Formula & Space group & Case & Method & Result & expt. \\
\hline
Cd2Sn2SiO8 & C2/m & - & HSE & calculated smallest direct gap 2.637 eV & - \\
S & Pnnm & (010) biaxial strain, ε = +0.8% & evGW0@r2SCAN & calculated smallest direct gap 4.038 eV & - \\
BaLa2SnO6 & R-3 & - & HSE & calculated smallest direct gap 5.672 eV; hole mass (harmonic mean over directions) 1.049 m_e & - \\
MoO3 & Cmcm & uniaxial strain ∥ [100]: -1% & GW (G0W0@r2SCAN) & calculated smallest direct gap 1.604 eV & MoO3 (orthorhombic alpha-MoO3, Pnma): smallest direct gap 3.2 eV (nanostructure, diffuse reflectance spectroscopy) \\